Simulation summary

| Crystal | Symmetry | Case | Method | Result | measured |
|---|---|---|---|---|---|
| TaPt3 | P21/m | - | hybrid DFT (HSE06) | heat of formation -0.86 eV/atom | - |
| CsCl-type CsBr | Pm3̄m, cubic | - | BLYP | high-frequency dielectric constant 2.75 | electronic permittivity = 2.78 (CsCl structure, 290 K) |
| bytízite (Cu₃SbSe₃) | - | - | DFT (LDA) | volume per atom 19.3 A^3/atom | volume = 20.70 Å³/atom (diffraction) |
| ScAg₂ | I4/mmm, tetragonal | - | SCAN | volume per atom 18.2 A^3/atom | - |
| Cu3N | Pm-3m | on the r2SCAN structure | LAK | computed direct band gap 0.96 eV | Cu3N (Pm-3m): smallest direct gap = 1.79 eV (direct Tauc gap, N-rich film sputtered in pure N2 at 3.5 Pa, surface oxidised, transmission) |
| PbHfO3 | Pbam | - | DFT (r2SCAN) | G_iso 80.9 GPa; isotropic modulus of elasticity E 204 GPa; aggregate Poisson's ratio 0.258; single-crystal elastic constant C11 211 GPa; single-crystal elastic constant C12 94.1 GPa; single-crystal elastic constant C13 65.7 GPa | - |
| BeI2 | I41/acd | - | OFR2 | volume per atom 33.1 A^3/atom | volume = 33.01 Å³/atom (diffraction) |
| rock salt NbC | Fm3̄m, cubic | - | BLYP | cell parameter a 4.539 Å | a = 4.471 Å (NaCl type, powder, 301 K, X-ray diffraction) |
| chalcopyrite CuAlSe₂ | - | - | LAK | volume per atom 22.5 A^3/atom | volume = 21.54 Å³/atom (diffraction) |
| strontianite (SrCO₃) | - | - | PBE+D3 | volume per atom 13.0 A^3/atom | volume = 12.76 Å³/atom (diffraction) |
| Tl₂Hg₃Se₄ | C2/c, monoclinic | - | optB88-vdW | volume per atom 29.2 A^3/atom | volume = 27.26 Å³/atom (293 K, diffraction) |
| KY(TeO₃)₂ | Pnma, orthorhombic | - | r2SCAN+D3 | heat of formation -2.07 eV/atom | - |